First-principles data

Measurements on C28H14O6 (P21/c) find a volume of 10.24 Å³/atom (diffraction). We ran SevenNet-0+D3(BJ) (machine-learned potential) on C₂₈H₁₄O₆ (P2₁/c, No. 14) and found that its volume is 9.7 Å³/atom.
When sulphur dioxide (Aea2, No. 41) (at 1 GPa) is calculated with HSE06+D3, the longest S bond length in the first coordination shell is 1.423 Å and the volume change is -9.959 %.
We ran GGA-PBEsol on MgGeZnSe₃ (P3m1, No. 156) (at 1.5 GPa) and found that its volume is 19.7 Å³/atom.
When Al₄CoPt₂Ag (Cmmm, No. 65) is calculated with SevenNet-l3i5 (machine-learned potential) (remark: doubtful: it relaxed to a cell whose proportions differ from the given one's by over 8%), the incompressibility is 162 GPa.
We ran MACE-MPA-0 (machine-learned potential) on Cu₃Ni₃Mn (I4mm, No. 107) and found that its c44 is 104.6 GPa, its Poisson's ratio ν_H in the Hill approximation is 0.315, its longitudinal sound velocity v_l (polycrystalline) is 5.311 km s⁻¹, its transverse wave speed c_T in a polycrystalline solid is 2.762 km s⁻¹ and its elastic-constant Debye temperature T_D is 404.1 K.
When SnAgCu₄ (C2/m, No. 12) is calculated with PET-MAD-S 1.6 (machine-learned potential) (remark: doubtful: it relaxed to a cell whose proportions differ from the given one's by over 8%; without LO-TO splitting), the highest phonon wavenumber at q = 0 (without LO–TO splitting) is 203 cm^-1.
When PbPd₇ (Fm-3m, No. 225) (at 6 GPa) is calculated with r²SCAN+SOC, the volume is 15.3 Å³/atom.
We ran CHGNet 0.3.0 (machine-learned potential) on Bi₂SbS₂ (C2/m, No. 12) (+1.5% biaxial strain in the (001) plane) and found that its E_strained − E_unstrained is 0.233 meV per atom and its average in-plane stress (tensile positive) is 0.087 GPa.